| compound | symmetry | case | method | remark | result | measured |
|---|---|---|---|---|---|---|
| rhombohedral AcKSe₂ | R3̄m, rhombohedral | (0001) biaxial strain, ε = -3% | r²SCAN | - | relative change in the (0001) interplanar spacing 2.527 % | - |
| tetragonal AuMgRuZr | P4mm, tetragonal | - | HSE | - | computed band gap 0.0 eV | - |
| hexagonal InS | P6̄m2, hexagonal | - | HSE06+D3(BJ) | - | computed Eg (direct) 1.702 eV | InS (Pnnm): smallest direct gap 2.45 eV (single crystal, 290 K, electroreflectance) |
| Ca4La2AlInO2 | I4/mmm | - | GGA-PBEsol | - | bulk elastic modulus 61 GPa | - |
| trigonal AlAsSeSi | P3m1, trigonal | - | SCAN+rVV10 | - | electron band mass 0.48 mₑ | - |
| monoclinic LuN₃W | P2₁/m, monoclinic | - | HSE | - | computed Eg (direct) 2.111 eV; harmonic mean of the directional hole effective masses 0.731 mₑ | - |
| hexagonal BCNa | P6₃/mmc, hexagonal | +3% biaxial strain in (0001), no Poisson relaxation | LDA | - | E_strain 28.73 meV atom⁻¹; mean biaxial stress (tension positive) 15.75 GPa | - |
| NbV3Au2 | P-1 | - | SevenNet-l3i5 (machine-learned potential) | doubtful: the cell and its end members may not have kept one structure | mixing enthalpy with respect to C2/m V₂Au and C2/m Nb₂Au -12.96 meV atom⁻¹ | - |
| orthorhombic Cl₅SbSr₄ | Immm, orthorhombic | - | PET-OMat-S (machine-learned potential) | - | min. optical phonon freq. at Γ (imag. as negative) 38.92 cm^-1 | - |
| orthorhombic ordered Cd₀.₅Mg₀.₅S | Pmn2₁, orthorhombic | +1.2% uniaxial deformation along [001] | r²SCAN | - | longest center-to-vertex distance in the S coordination polyhedron 2.550 Å; strain averaged over the two transverse directions -0.497 % | - |
| tetragonal AgIr₃Ru₂ | P4/mmm, tetragonal | - | GGA-PBEsol | - | min. optical phonon freq. at Γ (imag. as negative) 74.92 cm^-1 | - |
| cubic CuMg₂Ni | Fm3̄m, cubic | - | LDA | - | computed band gap 0.0 eV | - |
| tetragonal ordered ZnGe₀.₅Si₀.₅P₂ | I4̄, tetragonal | - | PBEsol+U | - | harmonic mean of the directional hole effective masses 0.290 mₑ | - |
| orthorhombic Fe₂IrRuSn₄Sr₂ | C222, orthorhombic | - | HSEsol | doubtful | V/N 22 Å^3/atom | - |
| tetragonal Cd₄Se₅Sn | I4̄, tetragonal | - | LDA | doubtful | harmonic mean of the directional hole effective masses 4.868 mₑ | - |
| orthorhombic AgRu₅W₂ | Amm2, orthorhombic | - | GGA-PBEsol | without LO-TO splitting | highest phonon wavenumber at q = 0 (without LO–TO splitting) 254 cm^-1 | - |
| tetragonal CuHfRhSi₂ | I4̄m2, tetragonal | - | HSE | doubtful: it includes the strain energy of another functional's geometry | formation energy -0.8 eV per atom | - |
| rhombohedral ordered CdS₀.₄Se₀.₄Te₀.₂ | R3m, rhombohedral | - | GGA-PBEsol | - | V/N 28 Å^3/atom | - |
| tetragonal ordered NaMg₀.₅Zn₀.₅As | P4̄m2, tetragonal | - | PET-OMAD-S (machine-learned potential) | - | formation energy -0.5 eV per atom | - |
| rhombohedral ordered In₀.₅Ga₀.₅AlO₃ | R3̄, rhombohedral | - | GGA-PBEsol | - | min. optical phonon freq. at Γ (imag. as negative) 119.7 cm^-1; direction-averaged optical dielectric constant 3.767; lattice thermal conductivity (κxx + κyy + κzz)/3 at 300 K 9.194 W m⁻¹ K⁻¹; phonon thermal conductivity perpendicular to the c-axis at 300 K 10.20 W m⁻¹ K⁻¹; κL along the c axis at 300 K 7.184 W m⁻¹ K⁻¹; average κL at 300 K (isotopically pure) 9.213 W m⁻¹ K⁻¹ | - |
| monoclinic AlBGaInP₄ | Pm, monoclinic | - | PET-OMat-S (machine-learned potential) | - | formation energy -0.2 eV per atom | - |
| tetragonal AlBGa₂Sb₄ | P4̄2m, tetragonal | - | PET-OMAD-S (machine-learned potential) | - | V/N 26 Å^3/atom | - |
| monoclinic ordered In₀.₂₅Al₀.₇₅As₀.₅Sb₀.₂₅P₀.₂₅ | Pm, monoclinic | - | TASK | doubtful | electron band mass 0.30 mₑ | - |
| tetragonal BaSe₄TiZn | P4/nbm, tetragonal | - | SevenNet-0 (machine-learned potential) | - | arithmetic mean of the Voigt and Reuss shear moduli 9.77 GPa; polycrystalline Young's modulus (Hill) 25.38 GPa; elastic stiffness constant C11 33.61 GPa; elastic stiffness constant C12 13.91 GPa; elastic stiffness constant C13 12.17 GPa; elastic stiffness constant C33 46.54 GPa | - |